Calculations on orthorhombic TiGeSi (Fdd2) (under 1.5 GPa pressure) with r2SCAN yield a density of states N(E) averaged over approximately E_F ± 0.2 eV of 0.342 states/eV per atom.

Calculations on trigonal WNbSSe3 (P3m1) ((0001)-plane biaxial strain: -1%) with PBE+D3(BJ) yield a density of states N(E) averaged over approximately E_F ± 0.2 eV of 0.485 states/eV per atom, an energy difference ΔE with respect to the unstrained lattice of 3.127 meV atom⁻¹ and a mean in-plane normal stress in the tension-positive convention of -2.338 GPa.

Calculations on MoNiGeSi (P21/m) with PET-OMat-S (machine-learned potential) yield a bulk modulus K of 155 GPa.

With PBE, we obtain for tetragonal Ru2PbSrO6 (I-42m) ((001)-plane biaxial strain: +1%) a lattice parameter a of 5.624 Å, a cell length c of 8.000 Å, a volumetric mass density of 7.783 g cm⁻³, an average nearest-neighbor distance of 2.124 Å, a shortest center-to-vertex distance in the Sr coordination polyhedron of 2.580 Å and a longest Sr bond length in the first coordination shell of 2.812 Å.

Calculations on cubic Co3Fe5 (Im-3m) ((111)-plane biaxial strain: -3%) with PBEsol yield a mean atomic volume of 11 Å³ per atom.

With PBEsol, we obtain for monoclinic magnesium tungstate a mean atomic volume of 11 Å³ per atom. In experiments on it, the volume is 10.98 Å³/atom (diffraction).

Calculations on TaGaF5 (Immm) with PBE+D3(BJ) yield a ΔE_f of -2.2 eV/atom.

Calculations on Sr2HfRuO6 (I4/m) (-1% biaxial strain in the (001) plane) with PBEsol yield an ε_⊥ (normal to the (001) plane) of 0.580 %.

Calculations on ScBiFe2O6 (R3) (no spin) with PBE yield a lattice parameter a of 5.299 Å, a cell length c of 13.27 Å, a volumetric mass density of 7.128 g cm⁻³ and an average nearest-neighbor distance of 1.992 Å.

Calculations on hexagonal TiHfN2 (P-6m2) (biaxially strained by -3% in the (10-10) plane, cell otherwise fixed) with PBEsol yield a magnetic moment per atom of 0.1 μ_B/atom.

With PBEsol, we obtain for Nb3W3Co6Cu (Cm) a mean distance between the copper site and the 12 closest atoms of 2.593 Å.

Calculations on rhombohedral AlBPSb (R3m) (fixed GaBPSb cell) with PET-OMAD-S (machine-learned potential) (remark: without LO-TO splitting) yield a highest optical phonon frequency at Γ of 686 cm⁻¹.

With PBEsol, we obtain for tetragonal CoVB2 (I-4m2) (under 2.5 GPa pressure) a relative change in volume ΔV/V_0 of -0.814 %.

Calculations on orthorhombic GaScMgO4 (Imma) with PBEsol yield a bulk modulus K of 162 GPa.

With LDA (VWN), we obtain for cubic Ni2FeO4 (Fd-3m) ((001)-plane biaxial strain: -1.5%) (remark: doubtful) a density of states N(E) averaged over approximately E_F ± 0.4 eV of 0.750 states/eV per atom.

With PBEsol, we obtain for a 2D sheet of CoClBr an average nearest-neighbor distance of 2.437 Å, a geometric thickness (center to center of the outermost atoms) of 2.754 Å, a lattice parameter a of 3.523 Å and a mean distance between the cobalt site and the 6 closest atoms of 2.458 Å.